Simulation summary

SnInCu (space group P3m1, No. 156)
functional: SevenNet-l3i5 (machine-learned potential)
volume: 22.4 Å³/atom

WTa3O8 (space group Cmmm, No. 65)
functional: PET-OMat-S (machine-learned potential)
volume: 12.2 Å³/atom

zinc-blende BP
functional: r2SCAN
volume: 11.6 Å³/atom
expt.: volume 11.68 Å³/atom (diffraction)

brucite-type H2NiO2
functional: r2SCAN+rVV10
volume: 7.5 Å³/atom
expt.: volume 7.80 Å³/atom (293 K, diffraction)